Computed values

Calculations on Tl$_2$HfS$_3$ (P2$_1$/m, monoclinic) with r2SCAN+rVV10 yield a calculated energy band gap of 1.10 eV.
With r2SCAN+rVV10, we obtain for tetradymite-type Sb$_2$Te$_2$Se (R$\bar{3}$m, rhombohedral) a density ρ of 6.18 g/cm3, a formation energy with respect to competing phases of -12 meV/atom and a cohesive energy per atom of 2.86 eV atom⁻¹.
With r2SCAN+rVV10, we obtain for ordered Mg$_{0.25}$Hg$_{0.75}$Se (P$\bar{4}$m2, tetragonal) a net magnetic moment μ of 0.00 Bohr magnetons per atom.
With r²SCAN, we obtain for Sc7As3 (P63mc) a density ρ of 4.27 g/cm3, a formation energy with respect to competing phases of 0 meV/atom, a cohesive energy per atom of 4.68 eV atom⁻¹ and a N(E$_F$) of 0.47 per eV per atom. As measured, Sc7As3 (tetragonal, I4/mcm) has a density of 4.31 g/cm³ (X-ray density, X-ray diffraction).
Calculations on Pa$_3$Ge$_7$Si$_2$ (P4/mmm, tetragonal) with r²SCAN yield a volume per atom of 18.8 Å³/atom.
Calculations on SnPO3F (Cc) with r2SCAN+rVV10 yield a formation enthalpy of -2.27 eV atom⁻¹.
Calculations on VFe$_2$B$_2$ (Cmmm, orthorhombic) with r²SCAN yield a density ρ of 6.72 g/cm3, a cohesive energy per atom of 5.70 eV atom⁻¹ and a N(E$_F$) of 0.536 per eV per atom.
Calculations on rubidium oxide (R$\bar{3}$m, rhombohedral) with vdW-DF3-opt2 yield an E$_{exfol}$ of 7.9 meV/Å^2.
Calculations on PdZrF$_6$ (R$\bar{3}$, rhombohedral) with r²SCAN yield a maximum local magnetic moment of 1.47 Bohr magnetons, a net magnetization of 0.00 T and a lowest energy among non-FM spin configurations, referenced to FM of -7 meV per magnetic atom.
With r²SCAN, we obtain for Mn$_4$B$_3$C (Pm, monoclinic) a formation enthalpy of -0.24 eV atom⁻¹.
With r2SCANh, we obtain for orthorhombic barium titanate a volume per atom of 12.9 Å³/atom. As measured, it has a volume of 12.87 Å³/atom (diffraction).
With r²SCAN, we obtain for Ba$_5$La$_3$As$_6$ (P1, triclinic) a calculated energy band gap of 0.00 eV.